- BiCa4OP (space group I4mm, no. 107): r2SCAN hole effective mass (harmonic mean over directions) 0.332 m_e
- MgO6Ra2Se (space group Fm-3m, no. 225): MGGAC (remark: doubtful) hole effective mass (harmonic mean over directions) 2.135 m_e
- GeHg2Te4 (space group I-42m, no. 121): rev-vdW-DF2 (remark: doubtful: the gap is so narrow that the bands may be inverted) hole effective mass (harmonic mean over directions) 0.088 m_e [measured: GeHg2Te4 (I-4): hole mass 0.21 m_e (polycrystal, 323 K, density-of-states mass from Seebeck and Hall data)]
- AlGa2N4Sc (space group P3m1, no. 156): PBEsol hole effective mass (harmonic mean over directions) 0.591 m_e, Voigt–Reuss–Hill shear modulus 74.09 GPa, Hill Young's modulus EH 195.0 GPa, elastic tensor component C11 305.3 GPa, elastic tensor component C12 119.5 GPa
- CaCu2GeSe4 (space group I-42m, no. 121): LAK (remark: doubtful) hole effective mass (harmonic mean over directions) 0.789 m_e
- Ba2MgSe3 (space group Immm, no. 71): r2SCAN hole effective mass (harmonic mean over directions) 0.556 m_e, median of the energy distribution of optical transitions 5.985 eV
- Li3O4Sb (space group P-43n, no. 218): AM05 (remark: doubtful) hole effective mass (harmonic mean over directions) 1.642 m_e
- Ga3In2P3Se3 (space group Pmm2, no. 25): PBEsol hole effective mass (harmonic mean over directions) 0.315 m_e, Voigt–Reuss–Hill shear modulus 27.30 GPa, Hill Young's modulus EH 69.13 GPa, isotropic Poisson ratio (VRH) 0.266, longitudinal sound velocity vl (polycrystalline) 4.193 km s⁻¹